Simulation summary

r²SCAN run on CaAl2Si2-type BaCd2As2 in P-3m1, at 2 GPa finished: a-axis lattice constant = 4.499 Å, lattice parameter c = 7.633 Å, crystallographic density Dx = 6.355 g/cm^3, mean nearest-neighbor separation = 2.836 Å, min. As–1NN distance = 2.726 Å, d_max from As to its first coordination shell = 2.807 Å [experiment: BaCd2As2 (P-3m1) at ambient pressure: a = 4.513, c = 7.674 Å]
PBEsol run on vacancy-ordered double perovskite cesium hexaiodotitanate finished: V/N = 40.5 Å³/atom
r²SCAN run on InZnF3 in Pm-3m finished: calculated minimum direct band gap = 3.275 eV
HSE06 run on HfZr2B6 in P6/mmm finished: single-crystal elastic constant C33 = 473.0 GPa, single-crystal elastic constant C44 = 277.7 GPa, Hill-averaged Poisson ratio = 0.121, longitudinal sound speed in the polycrystalline material = 8.767 km s⁻¹, transverse acoustic velocity vT in polycrystalline form = 5.757 km s⁻¹, θD^el = 869.6 K